## Mo1 Nb1 P3 Ti1 (R3)
DFT-PBEsol results
remark: without LO-TO splitting
top optical phonon: 400 cm-1

## Ag2 Be1 Se4 Ti1 (I-42m)
DFT-PBEsol results
hole mass (harmonic mean over directions): 2.241 m_e
shear modulus (Hill average): 11.29 GPa
Young's modulus (Hill average): 32.02 GPa
elastic constant C11: 78.62 GPa
elastic constant C12: 61.58 GPa

## Se3 Ta1 Te1 W1 (P3m1), -1.5% (0001) biaxial strain
rVV10 results
volume: 22.9 Å³/atom

## Al2 Ru1 (Fddd), -3% (001) biaxial strain
PBEsol+DMFT results
largest lasting moment of a d shell in the paramagnet: 0.037 μB
largest instantaneous moment of a d shell: 1.386 μB

## Al1 As3 Ga2 (P-3m1)
PET-MAD-S 1.6 (machine-learned potential) results
shear modulus (Hill average): 35.05 GPa
Young's modulus (Hill average): 92.32 GPa
elastic constant C11: 127.8 GPa
elastic constant C12: 57.36 GPa
elastic constant C13: 67.00 GPa
elastic constant C33: 118.5 GPa

## K1 Li1 O6 Ta2 (Fm-3m)
DFT-r2SCAN results
mean electronic relative permittivity: 4.799
long-wavelength refractive index (mean over directions): 2.191
birefringence (extraordinary less ordinary index): 0.000

## silver aluminum sulfide (AgAlS$_2$) (P-4m2)
DFT-r2SCAN results
volume: 21.2 Å³/atom
lab value: AgAlS2 (P3m1): volume 18.14 Å³/atom (diffraction)

## barium hexafluorostannate (Fm-3m)
DFT (LDA) results
volume: 22.3 Å³/atom